According to B3LYP, monoclinic Na$_{2}$CaSnSTe$_{3}$ (Cm, monoclinic) has a theoretical minimum direct energy gap of 2.326 eV. At the HISS+SOC level, rhombohedral ordered Mg$_{0.25}$Hg$_{0.5}$Zn$_{0.25}$Se (R3m, rhombohedral) (+1.6% uniaxial strain parallel to [0001]) shows a theoretical minimum direct energy gap of 1.139 eV, an energy difference ΔE with respect to the unstrained lattice of 1.572 meV per atom and a uniaxial stress (+ tensile, − compressive) of 1.208 GPa. At the HSE06 hybrid DFT level, monoclinic ordered Cs$_{2}$PtSTe$_{0.5}$Se$_{0.5}$ (Cm, monoclinic) (pressure: 2 GPa) shows a theoretical minimum direct energy gap of 2.346 eV. According to SCAN0, rhombohedral SrGeTe$_{2}$ (R$\bar{3}$m, rhombohedral) (cell parameters taken from CaGeTe$_{2}$) has a theoretical minimum direct energy gap of 2.902 eV. According to r2SCAN meta-GGA, rhombohedral ordered Mg$_{0.4}$Zn$_{0.6}$S$_{0.6}$Te$_{0.4}$ (R3m, rhombohedral) (cell parameters taken from Cd$_{2}$Zn$_{3}$S$_{3}$Te$_{2}$) has a theoretical minimum direct energy gap of 0.734 eV. At the DSH level, monoclinic Bi$_{2}$Ge$_{2}$O$_{7}$ (C2/m, monoclinic) (pressure: 12 GPa) shows a theoretical minimum direct energy gap of 4.163 eV. According to DFT (PBEsol), wurtzite ZnTe (P6$_{3}$mc, hexagonal) (+0.75% uniaxial strain parallel to [11$\bar{2}$0]) has a theoretical minimum direct energy gap of 1.236 eV. In the lab, ZnTe (P63mc) shows a band gap of 2.3 eV (nanostructure, micro-photoluminescence of single nanowires at room temperature). At the HSE06 hybrid DFT level, K3TaSeTe3 (R3m) (+2.4% uniaxial strain along [1-100], other dimensions held) shows a theoretical minimum direct energy gap of 2.083 eV, an energy difference ΔE with respect to the unstrained lattice of 1.136 meV per atom and a uniaxial stress (+ tensile, − compressive) of 0.381 GPa. According to HSE12s, trigonal CdZn$_{2}$SeTe$_{2}$ (P3m1, trigonal) has a theoretical minimum direct energy gap of 1.123 eV. At the vdW-DF-C09 level, 15R-SiC shows a theoretical minimum direct energy gap of 3.180 eV. Experiment gives SiC (cubic, F-43m) a smallest direct gap of 6.0 eV (300 K). According to r2SCAN0, orthorhombic Zr$_{2}$TiSiO$_{8}$ (C222, orthorhombic) has a theoretical minimum direct energy gap of 5.235 eV. At the DFT-LDA level, monoclinic LaBiO$_{2}$Se (P2$_{1}$/m, monoclinic) (+3% uniaxial strain parallel to [001]) shows a theoretical minimum direct energy gap of 2.211 eV. At the HSE06 hybrid DFT level, orthorhombic CsK$_{2}$Br$_{3}$ (Immm, orthorhombic) (pressure: 2 GPa) shows a theoretical minimum direct energy gap of 5.781 eV. According to HSE06 hybrid DFT, orthorhombic Ba$_{2}$PtO$_{4}$ (Cmmm, orthorhombic) has a theoretical minimum direct energy gap of 2.202 eV. At the HSE06+D3 level, beta-InSe (-0.5% uniaxial strain parallel to [11$\bar{2}$0]) shows a theoretical minimum direct energy gap of 1.308 eV. When InSe (P63/mmc) is measured, the band gap is 1.34 eV (as the energy of the lowest free exciton, at 17 K, by optical absorption, on a single crystal). At the HSE06 hybrid DFT level, trigonal Na$_{3}$In$_{2}$GaO$_{6}$ (P$\bar{3}$1m, trigonal) (-1% uniaxial strain parallel to [0001]) shows a theoretical minimum direct energy gap of 3.936 eV.